Simulation summary

crystal & symmetry & case & functional & heat of formation [eV atom⁻¹] & lab value \\
\hline
IrS2 & Pnma & - & vdW-DF2 & -0.43 & formation enthalpy = -138 kJ/mol \\
Sn2ZnK2Se6 & #130 & - & HSEsol & -0.82 & - \\
berthierite (FeSb2S4) & #62 & - & LDA & -0.34 & formation enthalpy = -256.2 kJ/mol (298.15 K, critical compilation of equilibrium and calorimetric data) \\
Ni3Sn-type CdMg3 & - & - & LDA & -0.09 & formation enthalpy = -22.6 kJ/mol for CdMg3, or -0.0586 eV/atom (298 K) \\
cubic Laves phase Fe2Lu & - & - & MACE-MPA-0 (a learned potential that was trained on PBE), at its own relaxed structure and not DFT's & -0.17 & - \\
C15 Co2Zr & - & - & PBE0 & -0.17 & formation enthalpy = -107 kJ/mol (298 K, direct synthesis calorimetry) \\
CuCdSe2O6 & #14 & - & r2SCAN+rVV10 & -1.00 & - \\
LiV3O8 (lithium trivanadate) & #11 & - & GGA-PBEsol & -2.36 & - \\
CaI2 (calcium diiodide) & #164 & - & RPBE & -1.64 & formation enthalpy = -128.49 kcal/mol (298 K) \\
CdSiO3 (cadmium metasilicate) & #14 & - & SCAN & -2.37 & formation enthalpy = -1189 kJ/mol, or -2.465 eV/atom (monoclinic, 298 K) \\
Cu2SrO2 & #141 & - & r2SCAN0 & -1.58 & - \\
Cu2CsI3 & #63 & - & r2SCAN0 & -0.92 & - \\
Ba4Ge3S9Cl2 & P63 & - & MS2 & -1.54 & - \\
kagome Sn2Fe3 & #166 & - & B3LYP & 0.12 & - \\
CePt2 & Fd-3m & - & GGA-PBEsol & -0.97 & - \\
Cr2N (chromium heminitride) & #162 & - & r2SCAN0 & -0.29 & formation enthalpy = -125.52 kJ/mol (single crystal, 298.15 K, adopted from combustion calorimetry and nitrogen equilibrium pressures) \\
α-zirconium monosilicide & #62 & - & HSE06 & -1.04 & formation enthalpy = -37 kcal/mol (FeB type, 298 K) \\
BaMnO3 (barium manganese trioxide) & #186 & - & LDA & -2.61 & - \\
LaIr3 & R-3m & - & r2SCAN, corrected for spin-orbit coupling & -0.59 & - \\
Ru2Si3 (diruthenium trisilicide) & #60 & - & r2SCAN0 & -0.88 & - \\
MnWO4 (manganese tungsten oxide) & #13 & - & r2SCAN+rVV10 & -2.34 & formation enthalpy = -1305 kJ/mol, or -2.254 eV/atom (monoclinic, 298 K) \\
AlB2-type NbB2 & P6/mmm & - & SCAN & -0.72 & formation enthalpy = -251 kJ/mol, or -0.8671 eV/atom (298 K) \\
La3Ni & Pnma & - & rev-vdW-DF2 & -0.20 & formation enthalpy = -52.1 kJ/mol \\
α-PtTi & - & - & vdW-DF2 & -0.89 & - \\
CdEuGeS4 & #40 & - & r2SCAN0 & -1.22 & - \\
CuMg2 & #70 & - & r2SCAN+D4 & -0.07 & formation enthalpy = -6.95 kcal/mol, or -0.1 eV/atom (298 K) \\
Ti4O7 & P-1 & - & HSEsol & -3.23 & formation enthalpy = -3404.5 kJ/mol (single crystal, 298.15 K, 3rd law equilibria) \\
rocksalt manganous oxide & - & - & r²SCAN & -1.87 & formation enthalpy = -90.8 kcal/mol (298 K) \\
B2 CoTi & - & - & r²SCAN & -0.41 & formation enthalpy = -82.6 kJ/mol, or -0.428 eV/atom (298 K, direct synthesis calorimetry) \\
TmAu2 & I4/mmm & - & vdW-DF-cx & -0.93 & - \\
rocksalt thulium(II) telluride & #225 & 4f electrons treated as valence & r2SCANh & -1.79 & - \\
Pd2In3 & P-3m1 & - & r2SCANh & -0.62 & formation enthalpy = -276.2 kJ/mol (powder, 320 K, liquid-tin solution calorimetry) \\